Calculated properties

cubic TiMo<sub>2</sub>Mn [F-43m] / HSE / density of electronic states g(E) within roughly 0.2 eV on either side of the Fermi level 0.700 states/eV per atom
orthorhombic NbCu<sub>2</sub> [Immm] / WC (remark: doubtful) / density of electronic states g(E) within roughly 0.2 eV on either side of the Fermi level 0.543 states/eV per atom / mean Fermi speed 3.880 10⁵ m/s
L21 Co<sub>2</sub>FeAl / DFT-LDA / density of electronic states g(E) within roughly 0.2 eV on either side of the Fermi level 0.397 states/eV per atom / mean Fermi speed 4.612 10⁵ m/s / spin polarization near E<sub>F</sub> 13.07 % / largest local spin magnetic moment μ<sub>spin</sub> 2.615 μ_B [measured: CoFe0.5Al0.5 (Pm-3m): ordered moment 2.68 μB (film, 10 nm, for Fe, 300 K, XMCD sum rules)]
rhombohedral NaNdO<sub>2</sub> [R-3m], at 9 GPa / GGA-PBEsol / density of electronic states g(E) within roughly 0.2 eV on either side of the Fermi level 1.050 states/eV per atom / mean Fermi speed 0.694 10⁵ m/s / spin polarization near E<sub>F</sub> 100 % / largest local spin magnetic moment μ<sub>spin</sub> 2.829 μ_B
tetragonal LaIr<sub>2</sub>Zn<sub>2</sub> [I4/mmm], +1.8% shear strain between [100] and [001] / HSE / density of electronic states g(E) within roughly 0.2 eV on either side of the Fermi level 0.311 states/eV per atom / strain energy 0.425 meV/atom / τ 0.387 GPa
orthorhombic Ta<sub>7</sub>W [Cmmm], -2% uniaxial strain along [100] / r²SCAN / density of electronic states g(E) within roughly 0.2 eV on either side of the Fermi level 1.134 states/eV per atom / strain energy 3.480 meV/atom / uniaxial stress (tension positive) -3.650 GPa
phi-AgIn<sub>2</sub> [I4/mcm], +1.5% uniaxial strain along [110] / r2SCAN+D3(BJ)-ATM+SOC / density of electronic states g(E) within roughly 0.2 eV on either side of the Fermi level 0.379 states/eV per atom
hexagonal RhCo<sub>5</sub> [P-62m] / HSE (remark: doubtful: it relaxed to a cell whose proportions differ from the given one's by over 8%) / density of electronic states g(E) within roughly 0.2 eV on either side of the Fermi level 0.439 states/eV per atom / spin polarization near E<sub>F</sub> -46.88 % / largest local spin magnetic moment μ<sub>spin</sub> 2.117 μ_B
tetragonal TiRhAgAl [I-4m2], on the lattice of TiCoAgAl / r²SCAN / density of electronic states g(E) within roughly 0.2 eV on either side of the Fermi level 0.766 states/eV per atom / mean Fermi speed 2.811 10⁵ m/s
orthorhombic Pd<sub>6</sub>Cu<sub>2</sub>Zn [Fmmm] / HSE12s / density of electronic states g(E) within roughly 0.2 eV on either side of the Fermi level 0.361 states/eV per atom
Mg5PdIn2 [I4/mmm], -0.5% biaxial strain in the (001) plane / GGA-PBEsol (remark: doubtful) / density of electronic states g(E) within roughly 0.2 eV on either side of the Fermi level 0.330 states/eV per atom
monoclinic ordered Nb<sub>0.3</sub>Ta<sub>0.7</sub> [C2/m] / TM / density of electronic states g(E) within roughly 0.2 eV on either side of the Fermi level 1.421 states/eV per atom